Computed values

Na₃TeF [No. 221], pressurized to 2 GPa; r2SCAN; cell length a 4.585 angstrom; ρ 3.715 g/cm³; mean nearest-neighbour distance 2.482 angstrom; shortest Te nearest-neighbour distance 3.242 angstrom; longest Te–X distance (X = first-shell neighbor) 3.242 angstrom; ΔV/V -5.235 %; vs observed: Na3TeF (Pm-3m) at ambient pressure: a = 4.703 Å (powder, X-ray diffraction)